Computed values

HSE06 predicts that cubic perovskite BiAlO3 has a theoretical direct gap Eg,dir of 2.987 eV.
revTPSS predicts that P2TaNbO8 (space group Pm) has a theoretical direct gap Eg,dir of 1.958 eV.
r2SCAN gives AlBN2 (space group P3m1) (under biaxial strain of -3.6% in the (0001) plane, other dimensions fixed) a theoretical direct gap Eg,dir of 5.684 eV.
Experiment gives WMoS2Se2 (alloy, P63/mmc) an optical gap of 1.74 eV (nanostructure, UV-Vis absorbance). HSE06@PBE gives WMoS2Se2 (space group P3m1) (-1% biaxial strain in the (0001) plane) a theoretical direct gap Eg,dir of 2.256 eV.
HSE06 predicts that InAlAsSb (space group P-4m2) has a theoretical direct gap Eg,dir of 0.806 eV.
HSE06@PBE gives LaY2LuO6 (space group P3m1) (+3% uniaxial strain along [0001]) a theoretical direct gap Eg,dir of 5.986 eV.
PBE0@PBE predicts that a sheet of W2Se3Te (+0.75% uniaxial strain in its plane, at right angles to a shortest lattice vector) has a theoretical direct gap Eg,dir of 2.489 eV.
r2SCAN+D3(BJ)-ATM gives K3TaO8 (space group I-42m) a theoretical direct gap Eg,dir of 4.146 eV.